{"compound": "InSc₂N₃", "space_group": "C2/m", "system": "-1.5% uniaxial strain along [001]", "method": "PBEsol", "calculated band gap [eV]": 0.88}
{"compound": "wolframite-type VInO₄", "space_group": "P2/c", "method": "LDA+U", "calculated band gap [eV]": 1.83}
{"compound": "PbCl₂", "space_group": "Cmce", "system": "on the lattice of PbBr2", "method": "GW (G₀W₀@PBE)", "calculated band gap [eV]": 4.72, "experimental value": "unstrained PbCl2 (orthorhombic, Pnma): band gap = 4.88 eV (298 K)"}
{"compound": "LiO₄Br", "system": "two-dimensional structure", "method": "HSE06", "calculated band gap [eV]": 5.42}
{"compound": "PdAs₆H₁₂O₄", "space_group": "C2/m", "method": "r²SCAN+rVV10", "calculated band gap [eV]": 1.21}
{"compound": "SnMn₃", "space_group": "P6₃/mmc", "system": "no spin", "method": "LDA+SOC", "calculated band gap [eV]": 0.00}
{"compound": "TaHf₆Si₇", "space_group": "C2/m", "method": "PBE", "calculated band gap [eV]": 0.00}
{"compound": "W4Se7S", "space_group": "Cm", "method": "mBJ", "calculated band gap [eV]": 1.04}
{"compound": "Pd₃Mg₃As₄", "space_group": "P4̄3m", "system": "on the lattice of Mg3Cu3As4", "method": "PBEsol", "calculated band gap [eV]": 0.00}
{"compound": "CuLuO₂", "space_group": "R3̄m", "system": "at 1.5 GPa", "method": "PBEsol", "calculated band gap [eV]": 2.45}
{"compound": "VLaTe₄", "space_group": "P2/m", "method": "rVV10", "calculated band gap [eV]": 0.00}
{"compound": "Cd3ZnSe4", "space_group": "Cm", "system": "+2% biaxial strain in the (010) plane", "method": "HSE06@PBE", "calculated band gap [eV]": 1.36}
{"compound": "Ti₂N₂FBr", "system": "two-dimensional structure, +1% biaxial strain in its plane", "method": "RPBE", "calculated band gap [eV]": 0.61}
{"compound": "rock-salt LiCl", "system": "-2% biaxial strain in the (001) plane", "method": "PBE", "calculated band gap [eV]": 6.29, "experimental value": "unstrained LiCl (rock salt, Fm-3m): band gap = 9.4 eV (mostly low-temperature values)"}
{"compound": "HfO2", "space_group": "P42/nmc", "method": "HSE06@PBE", "calculated band gap [eV]": 6.46, "experimental value": "HfO2 (phase not stated): band gap = 5.65 eV (indirect)"}
{"compound": "Cr₃C", "space_group": "Pnma", "method": "WC", "calculated band gap [eV]": 0.00}
{"compound": "ordered CdTe₀.₅S₀.₅", "space_group": "P4̄m2", "method": "BLYP", "calculated band gap [eV]": 0.28}
{"compound": "CsPbIClBr", "space_group": "Pmmm", "method": "PBEsol", "calculated band gap [eV]": 1.28}
{"compound": "SnSi₅C₆", "space_group": "P3m1", "system": "-1% uniaxial strain along [1-100]", "method": "HSE06@PBE", "calculated band gap [eV]": 1.42}
{"compound": "ordered W₀.₅Mo₀.₅Se₂", "space_group": "Pmma", "method": "HSE06@PBE", "calculated band gap [eV]": 1.34, "experimental value": "W0.5Mo0.5Se2 (monolayer, P63/mmc): optical gap = 1.63 eV (monolayer, 12 K, photoluminescence)"}
{"compound": "Sb₂Te₃", "space_group": "Pnma", "system": "+2.4% uniaxial strain along [001]", "method": "HSE06@PBE", "calculated band gap [eV]": 0.74, "experimental value": "unstrained Sb2Te3 (phase not stated): band gap = 0.3 eV (thermal gap, slowly crystallized samples; zero gap also reported)"}
{"compound": "Cd2ZnSe3", "space_group": "P3m1", "method": "HSE06@PBE", "calculated band gap [eV]": 1.34, "experimental value": "Cd2ZnSe3 (alloy, P63mc): band gap = 1.99 eV (295 K, photoluminescence)"}
{"compound": "Ga₆InAlAs₈", "space_group": "I4̄2m", "system": "+1% uniaxial strain along [100], other dimensions held", "method": "HSE06@PBE", "calculated band gap [eV]": 1.35}
{"compound": "TiScC₂", "space_group": "R3̄m", "system": "+1% uniaxial strain along [0001]", "method": "PBEsol", "calculated band gap [eV]": 0.00}